Calculated properties

We ran DFT-LDA on BePbN2 in P-6m2 (remark: doubtful) and found that its lowest optical phonon at the zone centre (negative if imaginary) is -337.2 cm⁻¹. We ran DFT (PBE) on NbW₂ in Fmmm (+2.4% isotropic strain within the (001) plane) and found that its lattice constant a is 3.286 Å, its lattice constant b is 4.660 Å, its lattice constant c is 13.39 Å, its density is 14.92 g/cm³, its mean distance to the nearest neighbour is 2.742 Å and its shortest distance from Nb to its first shell of neighbours is 2.801 Å. When CuPt-ordered In₂AsSb in R3m (+1.6% (11-20) biaxial strain, out-of-plane dimension fixed) is calculated with PET-OMat-S (machine-learned potential), the energy relative to the unstrained cell is 5.204 meV/atom and the mean in-plane stress, positive in tension is 1.478 GPa. We ran HSE06 hybrid DFT on In₂Ga₂SSe₃ in P3m1 (uniaxial strain ε = -1% along [11-20]) and found that its calculated smallest direct gap is 1.303 eV. We ran DFT (PBEsol) on stannite Cu2MnSnSe4 in I-42m and found that its formation energy is -0.3 eV per atom. We ran DFT (PBEsol) on rock-salt ZrN and found that its formation energy is -2.0 eV per atom. Measurements on ZrN (Fm-3m) find a formation enthalpy of -87 kcal/mol, or -1.89 eV/atom (298 K). We ran HSE06@PBE on a sheet of TlI (strained +1% along both in-plane axes) and found that its calculated band gap is 3.4 eV. We ran DFT (PBEsol) on SrPbHfTiO₆ in Pmmm (+3% isotropic strain within the (001) plane) and found that its mean electron effective mass is 0.72 electron masses. When cubic SrTiO₃ in Pm-3m (uniaxial strain ε = -1.2% along [111]) is calculated with DFT (PBEsol), the calculated smallest direct gap is 2.107 eV. In experiments on unstrained SrTiO3 (cubic perovskite, Pm-3m), the smallest direct gap is 3.75 eV. We ran LAK on Sc2GaN3 in P-3m1 and found that its volume is 11 Å³ per atom. We ran HSE06@PBE on Sn₂GeSiO₈ in Cmm2 and found that its calculated band gap is 2.9 eV. We ran DFT (PBEsol) on rutile SnO2 in P42/mnm (+0.8% biaxial strain in the (001) plane) and found that its volume is 12 Å³ per atom. When unstrained SnO2 (P42/mnm) is measured, the volume is 11.97 Å³/atom (diffraction). When AgCuAu₂Sn₂ in Immm (-2% isotropic strain within the (010) plane) is calculated with vdW-DF-cx (remark: doubtful: it relaxed to a cell whose proportions differ from the given one's by over 8%), the volume is 19 Å³ per atom. We ran DFT (PBE) on CaCuNiP₂ in I-4m2 (remark: doubtful: it includes the strain energy of another functional's geometry) and found that its formation energy is -0.7 eV per atom. When CuInSn2 in P-6m2 is calculated with r2SCAN meta-GGA (remark: doubtful), the density of states within about 0.2 eV of the Fermi level is 0.398 states/eV per atom. When a sheet of WTiMoS₆ (+0.5% in-plane uniaxial strain perpendicular to the shortest lattice vector) is calculated with DFT (PBE), the electron affinity is 5.8 eV.